DFT results

With r2SCAN+rVV10, we obtain for Tl₄SnSBr₄ (Pm) a V/N of 32 A^3/atom.

Calculations on CeCoZn (Pnma) with r2SCAN yield a heat of formation of -0.3 eV atom⁻¹.

Calculations on thallous fluoride (I4/m) with r2SCAN+rVV10 yield a ρ of 7.72 g cm⁻³, a decomposition energy ΔE_d (compound minus competing phases) of 69 meV/atom and an E_coh per atom of 3.44 eV atom⁻¹. In the lab, TlF (Pbcm) shows a cohesive energy of 3.02 eV per atom (heats of formation). In the lab, TlF (α) shows a density of 8.36 g/cm³.

With r2SCAN, we obtain for LaZr₂Zn₉ (R3̄m) a ρ of 7.37 g cm⁻³, a decomposition energy ΔE_d (compound minus competing phases) of 4 meV/atom, an E_coh per atom of 2.74 eV atom⁻¹ and a density of states at the Fermi level of 0.42 per eV per atom.

With PBE, we obtain for K₄BaTe₃ (I4/mcm) a ρ of 3.42 g cm⁻³, a decomposition energy ΔE_d (compound minus competing phases) of 95 meV/atom and an E_coh per atom of 2.71 eV atom⁻¹.

With r2SCAN, we obtain for KCdSb (P63/mmc) a net spin moment of 0.0 μ_B/atom.

Calculations on spinel zinc aluminum selenide with HSE06+D3 yield a V/N of 20 A^3/atom. In the lab, ZnAl2Se4 (I-4) shows a volume of 23.58 Å³/atom (diffraction).

With r2SCAN+U, we obtain for AgNiF₃ (C2/m) a net spin moment of 0.0 μ_B/atom.

Calculations on MnFeAs (P6̄2m) with r2SCAN yield a heat of formation of -0.2 eV atom⁻¹.

Calculations on Re3S2Br2Cl3 (C2/m) with PBE yield a V/N of 40 A^3/atom.

With r2SCAN, we obtain for KNaBe₂H₆ (I4/mmm) a V/N of 12 A^3/atom.

With r2SCAN+U, we obtain for ordered W₀.₅Mo₀.₅O₃ (P2₁) a calculated smallest valence-to-conduction band separation at the same k-point of 2.14 eV.

With r2SCAN+U, we obtain for Rb2CoPdF6 (P4/mmm) a ρ of 5.00 g cm⁻³ and a decomposition energy ΔE_d (compound minus competing phases) of 6 meV/atom.

With r2SCAN+rVV10, we obtain for Cs₄Al₃Cl₁₃ (R3) a V/N of 35 A^3/atom.

Calculations on Cu₂Mg₂Se₂S (R3̄m) with HSEsol yield a V/N of 17 A^3/atom.

With r2SCAN+rVV10, we obtain for ThSn2Te4 (I-42d) a ρ of 7.28 g cm⁻³, a decomposition energy ΔE_d (compound minus competing phases) of 75 meV/atom and an E_coh per atom of 4.03 eV atom⁻¹.